DFT results

| formula | symmetry | system | method | remark | maximum zone-center phonon frequency (no LO-TO splitting) [cm^-1] | measured |
|---|---|---|---|---|---|---|
| trigonal ordered AlSe₀.₅S₀.₅ | P3̄m1, No. 164 | - | PBE+D3(BJ) | without LO-TO splitting | 478 | - |
| Ag6GaSn | Pmm2 | - | PET-MAD-S 1.6 (machine-learned potential) | without LO-TO splitting | 158 | - |
| Pb3BrI5 | P3m1 | - | rVV10 | without LO-TO splitting | 126 | - |
| In3GaP4 | P-4m2 | +0.8% biaxial strain in the (001) plane | MACE-MPA-0+D3(BJ) (machine-learned potential) | without LO-TO splitting | 342 | - |
| orthorhombic ordered Hf₀.₅Ti₀.₅TaO₄ | C222, No. 21 | - | MACE-MPA-0 (machine-learned potential) | without LO-TO splitting | 605 | - |
| trigonal Pb₂Si₄CGe₅ | P3m1, No. 156 | - | PET-OMat-S (machine-learned potential) | without LO-TO splitting | 696 | - |
| c-BN | - | under biaxial strain of -1.5% in the (111) plane | DFT-PBE | without LO-TO splitting | 1079 | unstrained BN (zinc blende (cubic), F-43m): highest zone-centre phonon 1056 cm⁻¹ (Raman scattering) |
| rhombohedral BaHfO₂ | R3m, No. 160 | - | MACE-MPA-0 (machine-learned potential) | without LO-TO splitting | 569 | - |
| hexagonal WS₂ | P6₃/mmc, No. 194 | under biaxial strain of +1.2% in the (0001) plane | GFN1-xTB (tight binding) | without LO-TO splitting | 442 | WS2 (P63/mmc): highest zone-centre phonon 438 cm⁻¹ (at 300 K, by infrared reflectance, on a pressed pellet) |
| tetragonal ZrO₂ | P4₂/nmc, No. 137 | - | rigid-ion Morse (force field) | doubtful; without LO-TO splitting | 914 | highest zone-centre phonon 648 cm⁻¹ (tetragonal, powder, Raman spectroscopy) |
| orthorhombic CuSn₄ | Ccce, No. 68 | - | PET-MAD-S 1.6 (machine-learned potential) | doubtful: it relaxed to a cell whose proportions differ from the given one's by over 8%; without LO-TO splitting | 158 | - |
| rhombohedral ZnGeN₂ | R3m, No. 160 | under biaxial strain of -1.6% in the (0001) plane | PW91 | without LO-TO splitting | 746 | unstrained ZnGeN2 (Pna21): highest zone-centre phonon 785.9 cm⁻¹ (single crystal, polarized micro-Raman) |
| monoclinic Li₄YTaO₆ | C2, No. 5 | - | DFT-PBEsol | without LO-TO splitting | 751 | - |
| Hf2NbNiSi4 | Pm | - | MACE-MPA-0 (machine-learned potential) | without LO-TO splitting | 416 | - |
| orthorhombic ordered Hf₀.₅Ti₀.₅O₂ | Pmc2₁, No. 26 | under biaxial strain of +1.5% in the (100) plane | DFT-PBEsol | without LO-TO splitting | 948 | - |
| trigonal ordered ZnS₀.₅Se₀.₅ | P3m1, No. 156 | - | DFT-PBEsol | without LO-TO splitting | 302 | - |
| hexagonal NbMoS₄ | P6̄m2, No. 187 | under biaxial strain of +3% in the (0001) plane | r2SCAN+D3(BJ)-ATM | without LO-TO splitting | 430 | - |
| GeSe | - | two-dimensional structure, biaxially strained in plane by -1% | DFT-PBEsol | without LO-TO splitting | 234 | - |
| trigonal Ga₆P₅As | P3m1, No. 156 | +2.25% shear, axes [0001] and [11̄00] | DFT-PBEsol | without LO-TO splitting | 380 | - |
| trigonal AlBN₂ | P3m1, No. 156 | uniaxial [0001] strain of +2.4%, laterally clamped | CHGNet 0.3.0 (machine-learned potential) | without LO-TO splitting | 928 | - |
| tetragonal RuNi | P4/mmm, No. 123 | cell parameters taken from RuIr | DFT-PBE | without LO-TO splitting | 151 | - |
| tetragonal ordered Ga₀.₅Al₀.₅Sb | P4̄m2, No. 115 | - | DFT-PBE | without LO-TO splitting | 315 | - |
| trigonal ordered In₀.₇₅Ga₀.₂₅Se₀.₇₅S₀.₂₅ | P3m1, No. 156 | +3% equibiaxial strain in (0001), other strain components zero | PBE+D3(BJ) | without LO-TO splitting | 255 | - |
| orthorhombic W₂MoO₉ | Cmmm, No. 65 | - | DFT-PBE | without LO-TO splitting | 951 | - |
| In2GaPAs2 | Imm2 | +1% biaxial strain in the (100) plane | MACE-MPA-0 (machine-learned potential) | without LO-TO splitting | 303 | - |
| cubic MnCo₂ | Fd3̄m, No. 227 | - | DFT-PBEsol | without LO-TO splitting | 440 | - |
| hexagonal ordered W₀.₇₅Mo₀.₂₅S₂ | P6̄m2, No. 187 | under biaxial strain of -2.25% in the (0001) plane | PBE+D3(BJ) | without LO-TO splitting | 476 | - |
| trigonal In₂AlP₂As | P3m1, No. 156 | - | PET-MAD-S 1.6 (machine-learned potential) | without LO-TO splitting | 384 | - |
| cubic LaBaAlTiO₆ | F4̄3m, No. 216 | - | DFT-PBE | without LO-TO splitting | 740 | - |
| Mg2Pb | Fm-3m | -0.75% biaxial strain in the (001) plane | EAM (force field) | without LO-TO splitting | 160 | - |
| monoclinic Co₄IrSi₁₀ | C2/m, No. 12 | - | MACE-MPA-0 (machine-learned potential) | without LO-TO splitting | 376 | - |
| tetragonal ordered Ga₀.₅Al₀.₅P | P4̄m2, No. 115 | under biaxial strain of +2.4% in the (110) plane | DFT-PBEsol | without LO-TO splitting | 418 | - |